| crystal | space group | system | method | result | lab value |
|---|---|---|---|---|---|
| calcium zirconium borate | R-3 | - | r2SCAN meta-GGA | volume 11.3 Å^3/atom | - |
| Cu3I4 | P-43m | - | r²SCAN+D3 | volume 29.2 Å^3/atom | - |
| Rh2MnGe | I4/mmm | - | r2SCAN meta-GGA | magnetic moment per atom 1.25 μB per atom | Rh2MnGe (Fm-3m): saturation moment per atom 1.155 μB (saturation magnetisation) |
| ordered Sr0.5Ca0.5CO3 | P-1 | - | r2SCAN meta-GGA | E_form -2.44 eV per atom | - |
| TcNiAc2O6 | P2_1/c | double counting: following, kelvin: 600 | PBEsol+DMFT at 600 K | magnetic-ion share of the DOS at whichever edge of that gap has the smaller share 60 % | - |
| CdHg2Se3 | Imm2 | - | r²SCAN+rVV10 | density 7.21 g/cm^3; E_compound − E_competing phases 20 meV/atom; cohesive energy (E_coh) 2.21 eV per atom | - |
| Be7FeMn4 | P-3m1 | - | r2SCAN meta-GGA | rigidity modulus 132.5 GPa; elastic modulus 287 GPa | - |
| Au2AgKS2 | P-3m1 | - | r2SCAN meta-GGA | magnetic moment per atom 0.00 μB per atom | - |